{"formula": "WMo3Te8", "sg": "P-6m2", "xc": "GGA-PBE", "remark": "doubtful: it includes the strain energy of another functional's geometry", "energy of formation [eV/atom]": -0.2}
{"formula": "V₄ZrN₅", "sg": "R3̄m, no. 166", "xc": "PET-OMat-S (machine-learned potential)", "energy of formation [eV/atom]": -1.1}
{"formula": "TmCo₉In₂", "sg": "P6₃/mmc, no. 194", "xc": "GGA-PBE", "energy of formation [eV/atom]": 0.0}
{"formula": "GeSc₂Se₂Te₂", "sg": "I4̄m2, no. 119", "xc": "TPSS", "remark": "doubtful: it includes the strain energy of another functional's geometry", "energy of formation [eV/atom]": -1.0}
{"formula": "CdZnS2", "sg": "P-4m2", "xc": "GGA-PBEsol", "energy of formation [eV/atom]": -0.7}
{"formula": "ordered Sc₀.₂₅Al₀.₇₅N", "sg": "Pm3̄m, no. 221", "xc": "r²SCAN", "energy of formation [eV/atom]": -1.4}
{"formula": "MoPtSe₄", "sg": "P2/m, no. 10", "xc": "LDA", "remark": "doubtful: it includes the strain energy of another functional's geometry", "energy of formation [eV/atom]": -0.2}
{"formula": "Ag₄HfS₄", "sg": "I4̄2m, no. 121", "xc": "GGA-PBE", "energy of formation [eV/atom]": -0.5}
{"formula": "BiNbSe₄", "sg": "P6̄m2, no. 187", "xc": "PET-OMAD-S (machine-learned potential)", "remark": "doubtful: it includes the strain energy of another functional's geometry", "energy of formation [eV/atom]": -0.4}
{"formula": "VCoSi₄", "sg": "R3̄m, no. 166", "xc": "GGA-PBEsol", "energy of formation [eV/atom]": -0.4}
{"formula": "Bi₂STe₂", "sg": "R3m, no. 160", "xc": "LDA", "remark": "doubtful: it includes the strain energy of another functional's geometry", "energy of formation [eV/atom]": -0.3}
{"formula": "Pb2MgBr6", "sg": "P-3m1", "xc": "WC", "energy of formation [eV/atom]": -1.2}
{"formula": "Pt₃NiGeSi₃", "sg": "Pm, no. 6", "xc": "r2SCAN+rVV10", "remark": "doubtful: it includes the strain energy of another functional's geometry", "energy of formation [eV/atom]": -0.6}
{"formula": "Sn2PtS4Se2", "sg": "P-3m1", "xc": "r2SCAN+rVV10", "remark": "doubtful: it includes the strain energy of another functional's geometry", "energy of formation [eV/atom]": -0.5}
{"formula": "GeSiCSn", "sg": "P3m1, no. 156", "xc": "r2SCAN+rVV10+SOC", "remark": "doubtful: it includes the strain energy of another functional's geometry", "energy of formation [eV/atom]": 0.5}
{"formula": "SrLaCuO₄", "sg": "I4mm, no. 107", "xc": "LDA", "energy of formation [eV/atom]": -2.6}
{"formula": "RhCo₂", "sg": "C2/m, no. 12", "xc": "WC", "remark": "doubtful: it includes the strain energy of another functional's geometry", "energy of formation [eV/atom]": 0.1}
{"formula": "ordered Sn₀.₁Ge₀.₂Si₀.₇", "sg": "R3m, no. 160", "xc": "LAK", "remark": "doubtful: it includes the strain energy of another functional's geometry", "energy of formation [eV/atom]": 0.1}
{"formula": "PtNi₃GeSi₃", "sg": "Pm, no. 6", "xc": "LAK", "remark": "doubtful: it includes the strain energy of another functional's geometry", "energy of formation [eV/atom]": -0.3}
{"formula": "L10 FeNi", "sg": "P4/mmm, no. 123", "xc": "GGA-PBEsol", "energy of formation [eV/atom]": -0.1}
{"formula": "NbTiSi₂", "sg": "Pmmm, no. 47", "xc": "SCAN", "remark": "doubtful: it includes the strain energy of another functional's geometry", "energy of formation [eV/atom]": -0.4}
{"formula": "BiSbTe₃", "sg": "Cm, no. 8", "xc": "r2SCAN+D3(BJ)", "remark": "doubtful: it includes the strain energy of another functional's geometry", "energy of formation [eV/atom]": -0.1}
{"formula": "ZrMoC", "sg": "P31m, no. 157", "xc": "GGA-PBEsol", "energy of formation [eV/atom]": -0.5}
{"formula": "GeTe", "sg": "Pnma", "xc": "rVV10", "energy of formation [eV/atom]": -0.1, "measured": "GeTe (R3m): formation enthalpy = -33.4 kJ/mol, or -0.173 eV/atom (298 K)"}
{"formula": "Ba2HfZrO6", "sg": "P4/mmm", "xc": "LDA", "remark": "doubtful: it includes the strain energy of another functional's geometry", "energy of formation [eV/atom]": -3.9}
{"formula": "TiMoRh₃Co₃", "sg": "P4̄m2, no. 115", "xc": "GGA-PBEsol", "energy of formation [eV/atom]": -0.3}
{"formula": "TiRhAl2", "sg": "I4/mmm", "xc": "GGA-PBE", "energy of formation [eV/atom]": -0.6}
{"formula": "RbW₂O₆", "sg": "Fd3̄m, no. 227", "xc": "GGA-PBE", "remark": "doubtful: it includes the strain energy of another functional's geometry", "energy of formation [eV/atom]": -2.3}
{"formula": "In₂AgSn", "sg": "P4/mmm, no. 123", "xc": "GGA-PBEsol", "remark": "doubtful: it includes the strain energy of another functional's geometry", "energy of formation [eV/atom]": 0.0}
{"formula": "ordered Si₀.₅Ge₀.₃₇₅Sn₀.₁₂₅", "sg": "P3m1, no. 156", "xc": "BLYP", "energy of formation [eV/atom]": 0.1}
{"formula": "ZnSe₂", "sg": "P6₃/mmc, no. 194", "xc": "r2SCAN+D3(BJ)", "remark": "doubtful: it includes the strain energy of another functional's geometry", "energy of formation [eV/atom]": -0.1}
{"formula": "ordered Hf₀.₅Ti₀.₅O₂", "sg": "R3̄m, no. 166", "xc": "GGA-PBEsol", "energy of formation [eV/atom]": -3.2, "measured": "HfTiO4 (orthorhombic alpha-PbO2 type, disordered, Pbcn): formation enthalpy = -2034 kJ/mol, or -3.513 eV/atom (powder, 298 K, oxide-melt solution calorimetry with tabulated oxide enthalpies)"}